DFT results

We ran HSE06 on monoclinic Y₂O₄ (C2/m, monoclinic) and found that its calculated smallest valence-to-conduction band separation at the same k-point is 5.09 eV. When orthorhombic BaTe₃O₉ (Pnma, orthorhombic) is calculated with HSE06, the calculated smallest valence-to-conduction band separation at the same k-point is 3.47 eV, the bandgap calculated with spin–orbit coupling (SOC) is 3.47 eV, the mass density is 5.36 g/cc and the decomposition energy ΔE_d (compound minus competing phases) is 30 meV per atom. When rhombohedral CsMgB₃F₁₂ (R-3, rhombohedral) is calculated with r2SCAN, the calculated smallest valence-to-conduction band separation at the same k-point is 8.65 eV. We ran HSE06 on rhombohedral ordered SnSe₀.₅S₁.₅ (R-3m, rhombohedral) and found that its calculated smallest valence-to-conduction band separation at the same k-point is 1.53 eV. We ran HSE06 on monoclinic magnesium scandium indium sulfide (Mg₄Sc₅In₃S₁₆) (P2, monoclinic) and found that its calculated smallest valence-to-conduction band separation at the same k-point is 2.94 eV and its bandgap calculated with spin–orbit coupling (SOC) is 2.92 eV. We ran r2SCAN on NaCl-type NdN (nonmagnetic calculation) (remark: 4f levels left out) and found that its calculated smallest valence-to-conduction band separation at the same k-point is 0.21 eV. When Mg4TaNbN6 (C2) is calculated with r2SCAN, the calculated smallest valence-to-conduction band separation at the same k-point is 1.71 eV. We ran HSE06 on orthorhombic scandium selenide (Sc₂Se₃) (Fddd, orthorhombic) and found that its calculated smallest valence-to-conduction band separation at the same k-point is 1.39 eV and its bandgap calculated with spin–orbit coupling (SOC) is 1.22 eV. In the lab, it shows a band gap of 2.13 eV. We ran HSEsol on tetragonal CaBaCsH₃S (P4/nmm, tetragonal) and found that its calculated smallest valence-to-conduction band separation at the same k-point is 3.62 eV, its bandgap calculated with spin–orbit coupling (SOC) is 3.56 eV, its mass density is 3.59 g/cc and its decomposition energy ΔE_d (compound minus competing phases) is 18 meV per atom. When Si7C7H9 (Cm) is calculated with HSE06, the calculated smallest valence-to-conduction band separation at the same k-point is 3.46 eV. We ran HSE06 on orthorhombic ordered Cd₀.₂₅Zn₀.₇₅S (Pmn2₁, orthorhombic) and found that its calculated smallest valence-to-conduction band separation at the same k-point is 3.06 eV and its bandgap calculated with spin–orbit coupling (SOC) is 3.04 eV. In experiments on Cd0.25Zn0.75S (alloy, P63mc), the band gap is 3.2 eV (film, optical absorption). When rhombohedral aluminum titanium oxide (AlTiO₃) (R32, rhombohedral) is calculated with HSE06, the calculated smallest valence-to-conduction band separation at the same k-point is 1.23 eV.